DFT results

- LiCrN2 (I-42d): hybrid DFT (HSE06) calculated band gap 0.14 eV
- Nb3CN2 (P-3m1): DFT-PBE density 8.03 g/cm³, energy above competing phases 111 meV/atom, cohesive energy 7.40 eV/atom, states at Fermi level 0.46 per eV per atom
- potassium triniobate (KNb3O8) (Cmcm), compare: mixture: DFT-PBEsol volume in PBEsol 15.02 Å³ per atom, formation energy in PBEsol -2.670 eV per atom; vs observed: volume = 14.91 Å³/atom (diffraction)
- grattarolaite (Fe3O3(PO4)) (R3m): r2SCAN+U volume 11.6 Å³/atom; vs observed: volume = 11.54 Å³/atom (diffraction)
- Cs4AuSbCl10 (Cmmm): hybrid DFT (HSE06) calculated band gap 0.53 eV
- RbNi3O6 (Cmcm): hybrid DFT (HSE06) calculated least direct gap 2.30 eV
- MnP2O7 (C2): r2SCAN+U largest atomic moment 2.54 μB, magnetisation 0.00 T, lead of parallel spins over the best other order -3 meV per magnetic atom
- Rb2SrMgBi2 (Pmc2_1): r2SCAN+rVV10 calculated band gap 0.49 eV
- RbHgI3 (P-1): DFT (r2SCAN) energy of formation -0.87 eV/atom
- AgFe2F7 (Cmc2_1): r2SCAN+U calculated least direct gap 1.47 eV
- MgVO2 (R-3m): DFT-PBE density 4.64 g/cm³, energy above competing phases 171 meV/atom, cohesive energy 5.45 eV/atom
- RbMgSb (P4/nmm): DFT-PBE net moment 0.00 μB/atom
- Li4RhO4 (P4_2/mcm): DFT (r2SCAN) energy of formation -1.36 eV/atom
- KMgBr3 (Pnma): DFT (r2SCAN) net moment 0.00 μB/atom
- KSr(OH)Se·4H2O (P4mm): r2SCAN+rVV10 density 2.78 g/cm³, energy above competing phases 15 meV/atom, cohesive energy 3.71 eV/atom
- CsMnFeSb2 (P4_2/mmc): DFT (r2SCAN) calculated band gap 0.00 eV